According to PBEsol+D3(BJ), an atomically thin sheet of gallium(II) selenide (GaSe) (under -1% of biaxial strain in its plane) has a theoretical widest DOS gap near the Fermi level EF of 2.430 eV and a theoretical E_LUMO − E_HOMO of 2.430 eV.

At the HSE06+D3(BJ) level, rhombohedral silicon carbide (SiC) (R3m, no. 160) (under +2% of biaxial strain in the (111) plane) shows a theoretical widest DOS gap near the Fermi level EF of 2.123 eV and a theoretical E_LUMO − E_HOMO of 2.123 eV. Measurements on unstrained SiC (8-layer polytype, P63mc) find a band gap of 2.8 eV (optical).

According to r2SCAN+D3(BJ), Ba on the Sr site in tetragonal SrCaTi2O6 (I-42m, no. 121) (1 in 4) has a theoretical widest DOS gap near the Fermi level EF of 2.587 eV and a theoretical E_LUMO − E_HOMO of 2.587 eV.

At the GGA-PBEsol level, orthorhombic AlBN2 (Pmc2_1, no. 26) shows a theoretical widest DOS gap near the Fermi level EF of 3.936 eV and a theoretical E_LUMO − E_HOMO of 3.936 eV.

According to HSE06@PBE, vacancy-ordered double perovskite rubidium hexachlorostannate has a theoretical widest DOS gap near the Fermi level EF of 3.847 eV and a theoretical E_LUMO − E_HOMO of 3.847 eV. When it is measured, the optical gap is 4.42 eV (powder, diffuse reflectance).

According to LDA, Sn on the In site (site 1 of 3) in rhombohedral In3AlO6 (R3, no. 146) (1 in 12) has a theoretical widest DOS gap near the Fermi level EF of 1.736 eV and a theoretical E_LUMO − E_HOMO of 0.000 eV.

At the mBJ level, orthorhombic GeSi3 (Pmc2_1, no. 26) shows a theoretical widest DOS gap near the Fermi level EF of 0.904 eV and a theoretical E_LUMO − E_HOMO of 0.904 eV.

At the PW91 level, Ta on the Zr site in scheelite-type zirconium orthosilicate (1 in 4) shows a theoretical widest DOS gap near the Fermi level EF of 3.401 eV and a theoretical E_LUMO − E_HOMO of 0.645 eV. In the lab, undoped ZrSiO4 (phase not stated) shows a band gap of 6.5 eV (approximate).

According to r2SCAN+D3(BJ), rhombohedral BiGaO3 (R3c, no. 161) has a theoretical widest DOS gap near the Fermi level EF of 3.583 eV and a theoretical E_LUMO − E_HOMO of 3.583 eV.

According to r²SCAN, Tl3SbS3 (R3m) has a theoretical widest DOS gap near the Fermi level EF of 1.786 eV and a theoretical E_LUMO − E_HOMO of 1.786 eV. When it is measured, the band gap is 1.8 eV.

At the GGA-PBEsol level, neutral interstitial S in monoclinic zinc sulphide (ZnS) (Cm, no. 8) (30-atom cell) shows a theoretical widest DOS gap near the Fermi level EF of 1.285 eV and a theoretical E_LUMO − E_HOMO of 1.285 eV. Measurements on undoped ZnS (phase not stated) find a band gap of 3.66 eV (300 K).

At the PBE+D3(BJ) level, a neutral vacant S site (site 3 of 7) in trigonal W4S7Te (P3m1, no. 156) (36-atom cell) shows a theoretical widest DOS gap near the Fermi level EF of 0.335 eV and a theoretical E_LUMO − E_HOMO of 0.000 eV.

At the r²SCAN level, Cl on the O site (site 1 of 5) in monoclinic In2GeSiO7 (Cm, no. 8) (1 in 21) shows a theoretical widest DOS gap near the Fermi level EF of 2.627 eV and a theoretical E_LUMO − E_HOMO of 0.000 eV.

According to PBE0, Sn on the P site in trigonal palladium thiophosphate (Pd3P2S8) (P-3m1, no. 164) (1 in 4) (remark: doubtful: the k-mesh, or the interpolation on it, may be too coarse) has a theoretical widest DOS gap near the Fermi level EF of 2.142 eV, a total spin magnetic moment of the cell of 0.000 μB and a maximum site-projected spin moment of 0.000 μB. As measured, undoped Pd3P2S8 (trigonal, P-3m1) has an optical gap of 2.2 eV (approximate).

At the HSE06@PBE level, hexagonal boron nitride (BN) (P-6m2, no. 187) shows a theoretical widest DOS gap near the Fermi level EF of 5.632 eV and a theoretical E_LUMO − E_HOMO of 5.632 eV. In the lab, BN (P-6m2) shows an optical gap of 6.04 eV (deep-UV cryogenic micro-photoluminescence of the exciton).

At the GGA-PBEsol level, trigonal Sc3AlIn2N6 (P31m, no. 157) shows a theoretical widest DOS gap near the Fermi level EF of 1.633 eV and a theoretical E_LUMO − E_HOMO of 1.633 eV.

At the HSEsol level, hexagonal SiGe (P6_3mc, no. 186) shows a theoretical widest DOS gap near the Fermi level EF of 0.925 eV and a theoretical E_LUMO − E_HOMO of 0.925 eV. In experiments on Si0.5Ge0.5 (alloy, amorphous), the optical gap is 1.43 eV (film, hydrogenated a-Si,Ge:H, about 50 at.% Ge, magnetron sputtered, Tauc plot).

At the PBEsol+D3(BJ) level, cubic BaSnO3 (Pm-3m) shows a theoretical widest DOS gap near the Fermi level EF of 0.556 eV and a theoretical E_LUMO − E_HOMO of 0.556 eV. Experimentally, it has a band gap of 3.1 eV (perovskite).

According to GGA-PBEsol, C on the P site in rhombohedral boron phosphide (BP) (R3m, no. 160) (1 in 25) has a theoretical widest DOS gap near the Fermi level EF of 0.834 eV and a theoretical E_LUMO − E_HOMO of 0.000 eV. In experiments on undoped BP (F-43m), the band gap is 2.2 eV (powder, optical spectroscopy).

At the HSE06@PBE level, a neutral Al-on-Ga antisite in Ga2AlAs3 (Cm) (30-atom cell) shows a theoretical widest DOS gap near the Fermi level EF of 1.960 eV and a theoretical E_LUMO − E_HOMO of 1.960 eV.

At the HSE06 level, monoclinic scandium niobate (ScNbO4) (P2_1, no. 4) shows a theoretical widest DOS gap near the Fermi level EF of 4.362 eV and a theoretical E_LUMO − E_HOMO of 4.362 eV. Measurements on ScNbO4 (monoclinic wolframite-type, P2/c) find a band gap of 4.8 eV (powder, UV-vis diffuse reflectance).

According to GGA-PBEsol, Ba on the K site in phase III potassium nitrate (1 in 7) has a theoretical widest DOS gap near the Fermi level EF of 2.929 eV and a theoretical E_LUMO − E_HOMO of 0.000 eV.

At the HSE06@PBE level, a neutral Mg-on-Zn antisite in MgZnGe2O6 (Pmc21) (40-atom cell) shows a theoretical widest DOS gap near the Fermi level EF of 3.889 eV and a theoretical E_LUMO − E_HOMO of 3.889 eV.

According to revTPSS, tetragonal Li2Cu2SeTe (P4mm, no. 99) has a theoretical widest DOS gap near the Fermi level EF of 0.856 eV and a theoretical E_LUMO − E_HOMO of 0.856 eV.

At the GGA-PBE level, Si substituting for Al (site 3 of 3) in GaAl5N6 (R3) (1 in 20) shows a theoretical widest DOS gap near the Fermi level EF of 3.477 eV and a theoretical E_LUMO − E_HOMO of 0.000 eV.

At the HSE06@PBE level, neutral antisite Cl on the I sublattice (site 2 of 3) in trigonal Ag4ClI3 (P3m1, no. 156) (32-atom cell) shows a theoretical widest DOS gap near the Fermi level EF of 2.195 eV and a theoretical E_LUMO − E_HOMO of 2.195 eV.

At the GGA-PBE level, Ta substituting for W in WMoTe4 (P-6m2) (under -1.6% of biaxial strain in the (0001) plane, 1 in 4) shows a theoretical widest DOS gap near the Fermi level EF of 0.342 eV and a theoretical E_LUMO − E_HOMO of 0.000 eV.

At the vdW-DF-cx level, Se on the P site in monoclinic GaAl2PAs2 (Cm, no. 8) (1 in 6) shows a theoretical widest DOS gap near the Fermi level EF of 1.362 eV and a theoretical E_LUMO − E_HOMO of 0.000 eV.

At the PBEsol0 level, Sc substituting for W in WMoSe2Te2 (P3m1) (1 in 4) shows a theoretical widest DOS gap near the Fermi level EF of 0.922 eV, a theoretical E_LUMO − E_HOMO of 0.922 eV, a total spin magnetic moment of the cell of 1 μB and a maximum site-projected spin moment of 0.224 μB.

At the HSE06@PBE level, a neutral vacant Mg site (next to 2 Se and 2 Te) in tetragonal Mg3SeTe2 (I-4m2, no. 119) (30-atom cell) (remark: doubtful) shows a theoretical widest DOS gap near the Fermi level EF of 1.763 eV.

According to HSE06, an atomically thin sheet of Hf3S5Te has a theoretical widest DOS gap near the Fermi level EF of 1.633 eV and a theoretical E_LUMO − E_HOMO of 1.633 eV.

At the RPBE level, neutral antisite As on the P sublattice in monoclinic Al4AsSb2P (Pm, no. 6) (32-atom cell) shows a theoretical widest DOS gap near the Fermi level EF of 0.561 eV and a theoretical E_LUMO − E_HOMO of 0.561 eV.